Computed values

[PBEsol] Ta3Nb4Mn (P4/mmm): volume = 17 Å³ per atom
[PBEsol] Ag₂AlBa (P6₃/mmc) (remark: without LO-TO splitting): highest zone-center phonon = 261 cm⁻¹
[PBEsol] BaI₆SrTl₂ (R3): formation energy = -1.4 eV per atom
[r2SCAN] EuFe2Si2 (I4/mmm), (101) surface, 7.3 Å film: calculated band gap = 0.0 eV
[LAK] tetragonal YOCl (P4/nmm) (remark: doubtful: it includes the strain energy of another functional's geometry): formation energy = -3.5 eV per atom; vs lab value: formation enthalpy = -1005 kJ/mol (powder, 298 K, solution calorimetry in 4 N HCl)
[r²SCAN+rVV10] pyrite-type O₂Pb, Ru_Pb center, substituted fraction x = 1/8 (remark: doubtful: the moment doesn't fit the electron count, so bands are partly filled on this k-mesh): net spin moment of the cell = 2.469 μB, largest spin moment on one atom = 1.531 μB
[r2SCAN] Ba₂CoMn₂NiP₄ (C222): bulk modulus = 95 GPa
[TM] InN₃Sc₂ (P2/m), Hg_In center, substituted fraction x = 1/4: calculated widest gap near the Fermi level = 0.391 eV, calculated gap between filled and empty levels = 0.000 eV